Within r²SCAN, spinel zinc thioaluminate is found to have a lattice constant a of 10.01 Å. When ZnAl2S4 (Fd-3m) is measured, a = 9.988 Å (α, spinel).
Within PW91, PtAs2 (Pa-3) is found to have a volume of 18.7 Å³/atom. When it is measured, the volume is 17.70 Å³/atom (diffraction).
Within r²SCAN, a neutral cadmium-site vacancy (V(Cd)) in Zn5Cd (P-6m2, hexagonal) (periodic cell with 24 atoms) is found to have a density of states within about 0.4 eV of the Fermi level of 0.255 states/eV per atom.
Within PET-MAD-S 1.6 (machine-learned potential), zinc-blende cadmium telluride (F-43m, cubic) is found to have a volume of 35.2 Å³/atom. Measurements on it find a volume of 34.01 Å³/atom (diffraction).
ferric chloride (P312, trigonal) was studied in rev-vdW-DF2, where its net moment equals 1.25 μB/atom.
The (010) surface plane of CoFe3 (Immm, orthorhombic) (5.9 Å thick) was studied in PBEsol, where its surface energy equals 2.78 J/m2.
Within PBEsol, RbH2CdOI3 (Cc) is found to have a volume of 29.8 Å³/atom.
Within PBE, Mn substituting for Sc in Sc4InN5 (I4/m) (1 in 12) is found to have a lattice constant a of 7.174 Å, a lattice constant c of 4.520 Å, a mean distance from the doped site to its 6 nearest neighbours of 2.170 Å and a change in volume per atom of -1.778 %.